Calculated properties

v2-sregTM predicts that ordered NbS0.75Se1.25 (P3m1, no. 156) (+1.2% [1-100] uniaxial strain) has a calculated energy band gap of 0.00 eV. Measurements on unstrained GaSe (R3m) find a band gap of 2.0 eV. evGW@r2SCAN gives 3R-gallium(II) selenide (shear strain of +3% between the [11-20] and [1-100] directions) a calculated energy band gap of 2.31 eV. HSE12 predicts that Al4N2PSb (Pm, no. 6) (+0.5% [001] uniaxial strain) has a calculated energy band gap of 0.00 eV. hybrid DFT (HSE06) gives Hf2AuNi (Amm2, no. 38) a calculated energy band gap of 0.00 eV. r2SCAN+rVV10 predicts that Au6In (P4/mmm) has a calculated energy band gap of 0.00 eV. rev-vdW-DF2+SOC predicts that ScNiCoIn (F-43m) has a calculated energy band gap of 0.00 eV. hybrid DFT (HSE06) gives Ag2Zn (I4/mmm, no. 139) (biaxial ε_∥ = -1.2%, (100) plane) a calculated energy band gap of 0.00 eV. r2SCAN0 predicts that ordered Zn0.75Cd0.25S0.25Se0.5Te0.25 (P1, no. 1) (+0.8% [001] uniaxial strain) has a calculated energy band gap of 2.90 eV. r2SCAN+rVV10 gives Sn2GeSiO8 (C2/m) a calculated energy band gap of 2.37 eV. hybrid DFT (HSE06) predicts that LuAlTa2O8 (P2/m) (on the lattice of ScAlTa2O8) has a calculated energy band gap of 3.99 eV. evGW@r2SCAN gives Ba4SbCl5 (Immm, no. 71) a calculated energy band gap of 3.11 eV. hybrid DFT (HSE06) gives ordered In0.5Al0.5As0.25Sb0.75 (P-4m2, no. 115) a calculated energy band gap of 0.97 eV. Experiment gives unstrained TiS2 (C6, P-3m1) an optical gap of 0.7 eV (298 K, Ti1+xS2, x near 0). rVV10 predicts that 1T-titanium(IV) sulfide (-1% [11-20] uniaxial strain) has a calculated energy band gap of 0.00 eV. DFT-PBEsol gives Pb3Hf2ZrO9 (P3m1, no. 156) a calculated energy band gap of 2.98 eV. DFT (LDA) predicts that Au2SiSe3 (Cmc2_1, no. 36) (in the unit cell of Au2SiS3) has a calculated energy band gap of 0.89 eV. LC-ωPBE predicts that Sr2AlNbO6 (Fm-3m) has a calculated energy band gap of 10.11 eV.